First-principles data

crystal	symmetry	case	theory	remark	result	experiment
ScBiS2	C2/c	-	r2SCAN	-	heat of formation -1.45 eV atom⁻¹	-
Zn₃CdBe₂Te₆	P3m1, No. 156	sheared by +4.5% between the [1-100] and [11-20] axes	r2SCAN	-	theoretical energy gap 1.68 eV	-
CdRhHf₄	P4/mmm, No. 123	-	PET-MAD-S 1.6 (machine-learned potential)	-	heat of formation -0.36 eV atom⁻¹	-
VCu₃S₃Se	R3m, No. 160	+1.5% axial strain along [11-20] at fixed cross-section	PBEsol	without LO-TO splitting	ω_max(Γ) 444 cm⁻¹	-
Sn₂GaTi₆	P-62m, No. 189	-	PET-MAD-S 1.6 (machine-learned potential)	-	heat of formation -0.37 eV atom⁻¹	-
Ti₂TaSiC₄	P3m1, No. 156	-2.4% axial strain along [0001] at fixed cross-section	HSE06	without LO-TO splitting	ω_max(Γ) 798 cm⁻¹	-
Al₃InN₂As₂	P3m1, No. 156	at p = 20 GPa	HSE06	without LO-TO splitting	ω_max(Γ) 803 cm⁻¹	-
Cu₂BeGeTe₄	I-42m, No. 121	-	r2SCAN	-	mean atomic volume 25.7 Å³ per atom	-
InVO₂	R-3m, No. 166	-	PBEsol	-	mean atomic volume 12.9 Å³ per atom	-
Hf2TiN2	C2/m	-	PBEsol+DMFT	-	maximum long-time d-shell magnetic moment in the paramagnetic phase 0.060 μ_B; largest instantaneous d-shell magnetic moment 1.407 μ_B; ratio of the quasiparticle effective mass to the band mass 1.054	-
B19 AuTi	-	under biaxial strain of -2% in the (100) plane	LDA	-	DOS near EF (about ±0.2 eV) 1.203 states/eV per atom; Fermi velocity averaged over the Fermi surface 2.702 10⁵ m/s; largest single-site spin moment (m_max) 0.000 μ_B	unstrained AuTi (orthorhombic Pmma): ordered moment 0.15 μB (for Ti, neutron diffraction)
GeSiC₂	P-4m2, No. 115	at p = 2.5 GPa	GFN1-xTB (tight binding)	-	mean atomic volume 11.6 Å³ per atom	-
AgKH₃	I4/mmm, No. 139	-	r2SCAN	-	theoretical energy gap 0.42 eV	-
Zn₂Pt₂Ba	I4/mmm, No. 139	sheared by +3.38% between the [100] and [001] axes	PET-OMAD-S (machine-learned potential)	-	strain-induced change in total energy 2.682 meV/atom; tangential stress 1.243 GPa	-
SnZr₂S₂Se₄	P3m1, No. 156	[11-20] axis strained uniaxially by -1.2%	LDA	-	strain-induced change in total energy 1.269 meV/atom; longitudinal stress in uniaxial tension (+) or compression (−) -1.371 GPa	-
AlYLi₂Se₂S₂	C2, No. 5	-	PBEsol	-	heat of formation -1.36 eV atom⁻¹	-
Ga₅InP₃As₃	P3m1, No. 156	-	MACE-MPA-0 (machine-learned potential)	without LO-TO splitting	ω_max(Γ) 347 cm⁻¹	-
CoCs₂Cl₅F	I4mm, No. 107	-	r2SCAN	-	heat of formation -1.61 eV atom⁻¹	-
Au₂VZr₅	P-4m2, No. 115	-	r²SCAN+D3(BJ)	not the ground state	theoretical energy gap 0.00 eV	-
Ni₂FeMgC	P4/mmm, No. 123	[100] axis strained uniaxially by -1%	PBEsol	without LO-TO splitting	ω_max(Γ) 636 cm⁻¹	-
Cd₂MgTe₃	Cmc2₁, No. 36	-	HSE06	-	theoretical energy gap 2.14 eV	-
Sc4Rh4TeS3	P-43m	-	r2SCAN	-	heat of formation -1.14 eV atom⁻¹	-
AlLaGe	P6/mmm, No. 191	-	PBEsol	-	mean atomic volume 23.7 Å³ per atom	AlLaGe (I41md): volume 23.23 Å³/atom (diffraction)
Ta2Mo2S7Se	P3m1	-	rVV10	-	heat of formation -0.86 eV atom⁻¹	-